Simulation summary

Within r²SCAN, Cu$_{2}$GeSeS$_{2}$ [Imm2] (remark: without LO-TO splitting) is found to have a highest phonon wavenumber at q = 0 (without LO–TO splitting) of 386 cm⁻¹.
Within r²SCAN, Cu$_{3}$KTe$_{2}$ [C2/m] (remark: without LO-TO splitting) is found to have a highest phonon wavenumber at q = 0 (without LO–TO splitting) of 214 cm⁻¹.
CaSnI4 [C2/m] was studied in r²SCAN+rVV10 (remark: without LO-TO splitting), where its highest phonon wavenumber at q = 0 (without LO–TO splitting) equals 195 cm⁻¹.
Within r²SCAN+U, Sr3Fe2TeO9 [P-3m1] (remark: without LO-TO splitting) is found to have a highest phonon wavenumber at q = 0 (without LO–TO splitting) of 786 cm⁻¹.
MnYF$_{5}$ [C2/c] was studied in r²SCAN+U (remark: without LO-TO splitting), where its highest phonon wavenumber at q = 0 (without LO–TO splitting) equals 530 cm⁻¹.
Within r²SCAN, CuZrNS [R-3m] (remark: without LO-TO splitting) is found to have a highest phonon wavenumber at q = 0 (without LO–TO splitting) of 578 cm⁻¹.
Within r²SCAN, D03 Mg$_{3}$La (remark: without LO-TO splitting) is found to have a highest phonon wavenumber at q = 0 (without LO–TO splitting) of 230 cm⁻¹.
CuBaAs$_{2}$O$_{7}$ [P2$_{1}$/c] was studied in r²SCAN (remark: without LO-TO splitting), where its highest phonon wavenumber at q = 0 (without LO–TO splitting) equals 911 cm⁻¹.
Within r²SCAN, Cu2MnAlSe4 [I-4] (remark: without LO-TO splitting) is found to have a highest phonon wavenumber at q = 0 (without LO–TO splitting) of 343 cm⁻¹.
Within r²SCAN, monopotassium phosphate [P-1] (remark: has imaginary modes; without LO-TO splitting) is found to have a highest phonon wavenumber at q = 0 (without LO–TO splitting) of 2965 cm⁻¹.
Within r²SCAN, RhBaGe$_{3}$ [I4mm] (remark: without LO-TO splitting) is found to have a highest phonon wavenumber at q = 0 (without LO–TO splitting) of 212 cm⁻¹.
double perovskite RhZnLa$_{2}$O$_{6}$ was studied in PBEsol+U (remark: without LO-TO splitting), where its highest phonon wavenumber at q = 0 (without LO–TO splitting) equals 635 cm⁻¹.
CaAg2SnS4 [I-42m] was studied in r²SCAN+rVV10 (remark: without LO-TO splitting), where its highest phonon wavenumber at q = 0 (without LO–TO splitting) equals 352 cm⁻¹.
VSbP$_{2}$O$_{8}$ [P2$_{1}$/m] was studied in r²SCAN+U (remark: without LO-TO splitting), where its highest phonon wavenumber at q = 0 (without LO–TO splitting) equals 1274 cm⁻¹.
SrBiO3 [R-3] was studied in r²SCAN (remark: without LO-TO splitting), where its highest phonon wavenumber at q = 0 (without LO–TO splitting) equals 549 cm⁻¹.
Rh$_{2}$AgF$_{11}$ [I4/mcm] was studied in r²SCAN (remark: has imaginary modes; without LO-TO splitting), where its highest phonon wavenumber at q = 0 (without LO–TO splitting) equals 707 cm⁻¹.
Mn6FeCo [P4/mmm] was studied in r²SCAN (remark: without LO-TO splitting), where its highest phonon wavenumber at q = 0 (without LO–TO splitting) equals 290 cm⁻¹.
Within r²SCAN, SnRhCuS$_{4}$ [Imma] (remark: without LO-TO splitting) is found to have a highest phonon wavenumber at q = 0 (without LO–TO splitting) of 386 cm⁻¹.
LiMnO4·3H2O [P63mc] was studied in r²SCAN+rVV10 (remark: without LO-TO splitting), where its highest phonon wavenumber at q = 0 (without LO–TO splitting) equals 3640 cm⁻¹.
Ru$_{2}$LaSi$_{2}$ [I4/mmm] was studied in r²SCAN (remark: without LO-TO splitting), where its highest phonon wavenumber at q = 0 (without LO–TO splitting) equals 395 cm⁻¹.
Within r²SCAN+U, LiFe(SeO3)2 [I-42d] (remark: without LO-TO splitting) is found to have a highest phonon wavenumber at q = 0 (without LO–TO splitting) of 849 cm⁻¹.
WMg$_{3}$N$_{3}$ [Cmcm] was studied in r²SCAN (remark: without LO-TO splitting), where its highest phonon wavenumber at q = 0 (without LO–TO splitting) equals 812 cm⁻¹.
Within r²SCAN+rVV10, rock-salt lead(II) telluride [Fm-3m] (remark: without LO-TO splitting) is found to have a highest phonon wavenumber at q = 0 (without LO–TO splitting) of 33 cm⁻¹. Experimentally, it has a highest zone-centre phonon of 25.81 cm⁻¹ (rocksalt, single crystal, 100 K, inelastic neutron scattering).
Within r²SCAN+rVV10, AgLaCa$_{2}$Te$_{4}$ [P2/m] (remark: has imaginary modes; without LO-TO splitting) is found to have a highest phonon wavenumber at q = 0 (without LO–TO splitting) of 208 cm⁻¹.